DFT results

Task: estimate the r²SCAN result for BaCu3Si2 (C2/m).
Answer: unscreened Drude plasma energy 3.69 eV, minimum unscreened plasma energy over polarizations 2.97 eV, energy of the lowest-lying plasmon 12.16 eV, Q_LSP (−ε′/ε″) at 633 nm 0.20, solar absorptance αs (opaque) 46 % and luminous transmittance of a 10 nm thick film 37 %

Task: estimate the r²SCAN + SOC result for V2MnCoIr2Ga2 (P-4m2).
Answer: magnetocrystalline anisotropy constant -3.28 MJ/m³ and magneto-crystalline anisotropy energy E_MCA -0.55 meV per magnetic atom

Q: What does r²SCAN give for MgB2O4 (Pbcn)?
A: The density of states effective mass for electrons is 0.50 m_e, the 300 K effective density of conduction-band states NC is 8.9e+18 cm^-3, the gap to the next-higher conduction band is 0.85 eV, the valence-band hole effective mass is 4.2 m_e, the valence-band density-of-states effective mass is 5.9 m_e and the effective density of states for holes at room temperature is 3.6e+20 cm^-3.

Task: estimate the r²SCAN result for Ta3Nb2Mo (P21/m).
Answer: interband ε2 at 3 eV 20 and interband ε2 at 5 eV 19

When SmSF (P4/nmm) is measured, the band gap is 2.53 eV (optical absorption edge).
Task: estimate the HSE result for SmSF (P4/nmm) (remark: 4f levels left out).
Answer: calculated minimum vertical gap between the valence and conduction bands 2.14 eV

Q: What does r²SCAN+U give for Li6PuO6 (R-3m)?
A: The hull distance is 0.0 meV atom⁻¹ and the crystal density is 4.32 g/cm^3.

Q: What does r²SCAN+rVV10 give for CsYbTe4 (P4/nbm)?
A: The logarithmic volume derivative of the magnetic moment is -0.26 and the hydrostatic bulk modulus is 28.5 GPa.

Q: What does r²SCAN give for the 193Ir Mössbauer spectrum of Sc2IrGa3 (P63/mmc)?
A: The δIS (Ir, rel. to Ir metal) is 0.05 mm/s.